First-principles data

DFT-PBEsol gives GeSi2 (space group Imm2) an a of 3.897 Å, a length of lattice vector b of 11.67 Å, a c-axis lattice parameter of 5.497 Å, a calculated density of 3.422 g/cm^3, an average nearest-neighbor distance ⟨dNN⟩ of 2.367 Å and a shortest Si–neighbor distance in the first coordination shell of 2.351 Å. DFT-PBEsol predicts that rhombohedral AgSbTeSe (space group R3m, rhombohedral) has a computed band gap of 0.00 eV. DFT-PBE predicts that tetragonal TiVZn₆ (space group P4/mmm, tetragonal) has a softest optical mode frequency at q = 0 (negative if unstable) of 110.1 cm-1. DFT-PBE gives monoclinic BaS₂ (space group C2/c, monoclinic) a compression modulus of 35 GPa. DFT-PBE predicts that tetragonal AlIn (space group P4/mmm, tetragonal) has a N(E) within ~0.4 eV of EF of 0.437 states/eV per atom. GW (G0W0@PBE) gives HGaO2 (space group Pmn21) (on the lattice of HInO2) a computed lowest direct bandgap of 2.912 eV. In the lab, HGaO2 (α, Pnma) shows an optical gap of 5.27 eV (direct allowed transition, sol-gel dip-coated film on quartz, UV-VIS absorption). DFT-PBE gives tetragonal BaSrHf₂O₆ (space group P4/mmm, tetragonal) (+0.75% biaxial strain parallel to (001)) a computed band gap of 3.77 eV. rSCAN predicts that tetragonal BaSrTi₂O₆ (space group I4mm, tetragonal) has an electron effective mass m* of 0.64 m_0. DFT-PBE gives HfNbC2 (space group Fmmm) a calculated density of 10.35 g/cm^3, an average nearest-neighbor distance ⟨dNN⟩ of 2.265 Å, an a of 6.442 Å, a length of lattice vector b of 9.127 Å and a c-axis lattice parameter of 12.90 Å. DFT-PBEsol gives monoclinic Sc₂InGaN₄ (space group P2₁/m, monoclinic) (-0.8% biaxial strain parallel to (001)) a V/N of 11.0 Å³ per atom. r²SCAN+SOC gives Cu3Au-type PdCu₃ (+2% biaxial strain parallel to (111)) a V/N of 12.7 Å³ per atom. Measurements on unstrained PdCu3 (Pm-3m) find a volume of 12.56 Å³/atom (diffraction). DFT-PBE gives trigonal Ag₂CuIn (space group P3m1, trigonal) (under +2.25% shear between [11-20] and [0001]) a computed band gap of 0.00 eV. DFT-PBE gives rhombohedral GaBP₂ (space group R3m, rhombohedral) (+1% biaxial strain parallel to (0001)) an elastic strain energy of 2.238 meV/atom and a direction-averaged in-plane stress σip (positive for tension) of 2.222 GPa. DFT-PBEsol predicts that monoclinic In₃P₂As (space group Cm, monoclinic) (remark: doubtful: the gap is so narrow that the bands may be inverted) has an electron effective mass m* of 0.03 m_0. DFT-PBEsol gives rhombohedral Mg₂TiHfO₆ (space group R3, rhombohedral) an enthalpy of formation of -3.18 eV atom⁻¹. DFT-PBEsol predicts that Sn2BiTaO6 (space group R-3) has an enthalpy of formation of -1.80 eV atom⁻¹. optB88-vdW predicts that monoclinic W₄SeS₇ (space group Cm, monoclinic) has an orientationally averaged effective hole mass (harmonic average) of 0.693 m_0. DFT-PBEsol predicts that Zr5C2N3 (space group R-3m) (-3% biaxial strain in the (0001) plane) has a V/N of 11.7 Å³ per atom. DFT-PBEsol predicts that monoclinic FeCl₂ (space group C2/m, monoclinic) (uniaxial [010] strain of +1.5%) (remark: not the ground state) has a largest local magnetic moment (spin contribution) of 3.367 Bohr magnetons. Experiment gives unstrained FeCl2 (hexagonal, R-3m) an ordered moment of 4.4 μB (for Fe, neutron diffraction). DFT-PBE gives tetragonal Sc₂RuAlO₆ (space group I4/m, tetragonal) a calculated density of 5.016 g/cm^3, an average nearest-neighbor distance ⟨dNN⟩ of 1.935 Å, an a of 5.293 Å, a c-axis lattice parameter of 7.421 Å and a Sc-site bond length averaged over the 8 nearest neighbours of 2.439 Å. GW (G0W0@PBE) predicts that AlAs has a computed band gap of 2.14 eV. Experimentally, it has a band gap of 2.2 eV (zinc blende, 300 K). DFT-PBEsol gives orthorhombic Pt₂GaBi (space group Pmmn, orthorhombic) (remark: without LO-TO splitting) a highest optical phonon frequency at Γ of 208 cm-1. DFT-r2SCAN predicts that rhombohedral VTiCN (space group R3m, rhombohedral) has a N(E) within ~0.2 eV of EF of 0.416 states/eV per atom and a Fermi-surface average of vF of 4.333 10⁵ m/s. PBE+U predicts that tetragonal AgCoRhF₆ (space group P4₂nm, tetragonal) has an a of 5.013 Å and a c-axis lattice parameter of 9.917 Å. DFT-PBEsol predicts that CaS (space group Fm-3m) (on the lattice of CaSe) has a computed lowest direct bandgap of 3.180 eV. As measured, unstrained CaS (NaCl type, Fm-3m) has a smallest direct gap of 5.34 eV (single crystal, 2 K, direct gap at X point). DFT-PBE gives hexagonal WSi (space group P-6m2, hexagonal) a N(E) within ~0.2 eV of EF of 0.324 states/eV per atom, a Fermi-surface average of vF of 4.872 10⁵ m/s, a directionally averaged bare plasma frequency of 3.771 eV, a Drude plasma frequency for light polarized in the basal plane of 3.408 eV, an intraband plasma frequency ωp (E ∥ c) of 4.408 eV and a product of resistivity and electron mean free path, averaged over directions of 18.23 10⁻¹⁶ Ω m². AM05 predicts that tetragonal Hg₅STe₄ (space group I4/mmm, tetragonal) has an enthalpy of formation of -0.21 eV atom⁻¹. GFN1-xTB (tight binding) predicts that triclinic AlGa₃As₄ (space group P1, triclinic) (Cm-ordered, unlike-pair fraction 42%) has a V/N of 23.4 Å³ per atom. DFT-PBEsol predicts that HfMoSe5 (space group I4mm) (at 3 GPa) has a N(E) within ~0.2 eV of EF of 0.603 states/eV per atom. rVV10 gives a sheet of Bi₂Ga₂As₃Br₃ (at the lattice parameters of Bi₂In₂As₃Br₃) a computed band gap of 0.60 eV. SevenNet-l3i5 (machine-learned potential) predicts that face-centered cubic Ru has an isotropic shear modulus μ (Hill approximation) of 91.80 GPa, a polycrystalline Young's modulus (Hill) of 251.3 GPa, an elastic stiffness constant C11 of 393.6 GPa, an elastic stiffness constant C12 of 280.9 GPa, an elastic stiffness constant C44 of 127.4 GPa and a VRH Poisson's ratio of 0.368. Measurements on Ru (P63/mmc) find a shear modulus of 190.9 GPa (single crystal, 295 K). Measurements on Ru (cph, P63/mmc) find a Young's modulus of 417 GPa. Measurements on Ru (hcp, P63/mmc) find a Poisson's ratio of 0.25. CHGNet 0.3.0 (machine-learned potential) gives Ti2InC (space group P63/mmc) (remark: without LO-TO splitting) a highest optical phonon frequency at Γ of 468 cm-1.